Formula & Symmetry & System & Theory & Remark & Result & observed \\
\hline
tetragonal CdZnGe2P4 & No. 82 & point defect Br_i & the study of a defect (r²SCAN, against HSE06's band edges) & - & ΔEf of the defect at midgap under optimal growth conditions for its formation 3.92 eV; ΔEf of the interstitial (EF at mid-gap, μ of the pure element) 2.62 eV & - \\
orthorhombic Y2Ni2Ga & No. 71 & - & r²SCAN & - & atomic volume 18.4 A^3/atom & - \\
orthorhombic ZrRh3Ge2 & No. 26 & - & r²SCAN & - & compression modulus 183 GPa & - \\
monoclinic In5Sn6 & No. 12 & (041) surface & RPBE & - & E_surf 0.21 J/m² & - \\
fluorite CaF2 & - & (110) surface & r²SCAN+rVV10 & - & E_surf 0.78 J/m² & CaF2 (Fm-3m): surface energy = 0.45 J/m² (298 K) \\
monoclinic AsSe2 & No. 5 & - & r²SCAN+rVV10 & - & theoretical density 4.82 g/cc; energy above the lowest-energy combination of other phases 13 meV per atom; energy of cohesion 2.91 eV per atom & - \\
tetragonal TaGa3 & No. 139 & - & r²SCAN & - & ΔEf -0.20 eV per atom & - \\
Rh3TlPbS2 & R-3m & - & r²SCAN+rVV10 & - & calculated band gap 0.00 eV & - \\
rhombohedral Ge4Sb2Te7 & - & - & HSE & - & calculated smallest direct band-gap energy Eg,dir 0.63 eV & - \\
rhombohedral La2GeS & No. 166 & (10-14) surface & r²SCAN & on (10−14), next to La & dissociative adsorption barrier of gas-phase H2 (r2SCAN) 0.245 eV; r2SCAN E_act for H2_ads dissociation 0.38 eV; TS energy for H2 bond scission calculated with the r2SCAN meta-GGA 0.25 eV & - \\
Ca2BiVO6 & Cmc21 & - & HSE & - & calculated band gap 4.20 eV & - \\
monoclinic Ca2VN3 & No. 15 & - & r²SCAN & - & mean sound velocity (Debye average) 4.43 km s⁻¹; highest acoustic velocity v_max over all propagation directions 7.90 km s⁻¹; minimum sound velocity over all directions 3.10 km s⁻¹; Zac (polycrystalline) 24.6 MRayl; minimum lattice thermal conductivity at 300 K (Cahill model) 1.19 W m-1 K-1 & - \\
wurtzite-stannite Cu2CdSiS4 & - & - & r²SCAN & - & G 31 GPa; Young's modulus of elasticity 82 GPa & - \\
hexagonal Ce2Ru3Ir3B4 & No. 191 & (20-21) surface & r²SCAN & - & E_surf 2.41 J/m² & - \\
monoclinic Bi4SeS5 & No. 12 & point defect Na_i & the study of a defect (r²SCAN+rVV10, against HSE06's band edges) & - & ΔEf of the defect at midgap under optimal growth conditions for its formation -1.04 eV; ΔEf of the interstitial (EF at mid-gap, μ of the pure element) -3.10 eV & - \\
Ba2NiWO6 & Fm-3m & (111) surface & r²SCAN & - & H2O adsorption energy ΔE_ads in the molecular state from r2SCAN -0.77 eV & - \\
monoclinic Sr2CdWO6 & - & - & r²SCAN+rVV10 & - & magnetic moment per atom 0.00 μB/atom & - \\
hexagonal Zr2Ti2GaC3 & No. 194 & point defect Ni_i & r²SCAN & - & Eb of one added Ni atom 0.24 eV; partial atomic volume of a single added Ni atom 5.6 Å^3; net cell magnetic moment change ΔM for one added Ni atom 0.00 μB & - \\
zinc-blende BePo & No. 216 & - & HSE & - & calculated smallest direct band-gap energy Eg,dir 2.46 eV; calculated Eg (with SOC) 1.40 eV & - \\
Na2FeF5 & C2/c & (11-2) surface & r²SCAN & - & E_surf 0.40 J/m² & - \\
orthorhombic Ho3ZrN4 & No. 65 & point defect V_N^0 & r²SCAN & 4f moments left out & change in net spin moment caused by a single vacancy 0.00 μB & - \\
rock-salt GaN & Fm-3m & - & r²SCANh & - & ΔEf -0.20 eV per atom & GaN (P63mc): formation enthalpy = -130 kJ/mol, or -0.67 eV per atom (a quantity whose measured values have been debated) \\
sulvanite-type Cu3TaSe4 & P-43m & - & HSE & - & calculated smallest direct band-gap energy Eg,dir 3.03 eV; calculated Eg (with SOC) 2.43 eV & band gap = 2.43 eV (powder, optical absorption) \\
triclinic Tl3GeTe3 & No. 2 & - & r²SCAN & - & atomic volume 35.5 A^3/atom & - \\
monoclinic Bi5TiNbWO15 & No. 9 & - & r²SCAN & - & magnetic moment per atom 0.00 μB/atom & - \\
rhombohedral RbSmS2 & No. 166 & - & r²SCAN+rVV10 & 4f moments left out & magnetic moment per atom 0.00 μB/atom & - \\
cubic Sc3SbTe3 & No. 214 & point defect H_i & r²SCAN+rVV10 & - & Eb of one added H atom -1.11 eV; partial atomic volume of a single added H atom 4.1 Å^3; net cell magnetic moment change ΔM for one added H atom 0.00 μB & - \\
Sr4Bi6O19 & I23 & - & r²SCAN & - & theoretical density 6.91 g/cc; energy above the lowest-energy combination of other phases 66 meV per atom; energy of cohesion 4.17 eV per atom & - \\
tetragonal Sr2As & No. 139 & - & r²SCAN+rVV10 & - & compression modulus 35 GPa & - \\
AgCdInSe3 & Cc & neutral Ag vacancy & r²SCAN+rVV10 & - & change in net spin moment caused by a single vacancy 0.00 μB & - \\
rhombohedral BiSb3Te3 & No. 166 & - & r²SCAN+D4 & - & particle elongation (Gibbs–Wulff construction) 1; flatness of the crystal's equilibrium form 3.13; Wulff area ratio A_{hkl}/A_total for the dominant form 61 %; average surface energy of the equilibrium crystal shape 0.25 J/m²; 5 nm particle formation energy -0.049 eV per atom & - \\
LiRuP & P4/nmm & - & r²SCAN & - & theoretical density 5.05 g/cc; energy above the lowest-energy combination of other phases -67 meV per atom; energy of cohesion 4.53 eV per atom; N(EF) 0.28 per eV per atom & - \\